Simulation summary

ZrSe₂ (Pbca) by DFT (PBEsol) => volume per atom 22.2 Å^3/atom
CsRbPtH₂ (R3m) by r2SCAN meta-GGA => volume per atom 30.4 Å^3/atom
AgAl₄ (R-3m) by SevenNet-l3i5 (machine-learned potential) => enthalpy of formation -0.02 eV atom⁻¹
BAl₆P₆As (R3m) by PET-MAD-S 1.6 (machine-learned potential) => elastic stiffness c44 44.88 GPa, Poisson's ratio (Hill) 0.254, calculated Vickers hardness (empirical relation) 7.461 GPa, polycrystalline longitudinal sound velocity 7.564 km s⁻¹, shear sound speed (polycrystalline) 4.342 km s⁻¹, elastic Debye temperature θ_D 532.4 K
Cu3Au-type TaIr₃ by PET-MAD-S 1.6 (machine-learned potential) => lowest optical phonon frequency at Γ (imaginary shown as negative) 134.4 cm^-1
Ni₂Si (P-62m) by r2SCAN meta-GGA (remark: without LO-TO splitting) => highest phonon wavenumber at q = 0 (without LO–TO splitting) 407 cm^-1
HfSi₂C₃ (P3m1) by DFT (PBEsol) (remark: without LO-TO splitting) => highest phonon wavenumber at q = 0 (without LO–TO splitting) 885 cm^-1
Ca₂Nb₂O₇ (Cmc2₁) by r2SCAN meta-GGA => volume per atom 13.0 Å^3/atom; vs lab value: Ca2Nb2O7 (Pna21): volume = 12.72 Å³/atom (diffraction)
TaTiN₂ (Pmc2₁) by OFR2 => volume per atom 12.4 Å^3/atom
InGa4P3As2 (R3m), +1% uniaxial strain along [11-20] by SevenNet-0+D3(BJ) (machine-learned potential) => volume per atom 22.2 Å^3/atom
Ta₄ZnC₂P (P-6m2) by HSEsol => calculated bandgap energy 0.00 eV
PbSn₃Te₃Se (Amm2) by SG4 => enthalpy of formation -0.35 eV atom⁻¹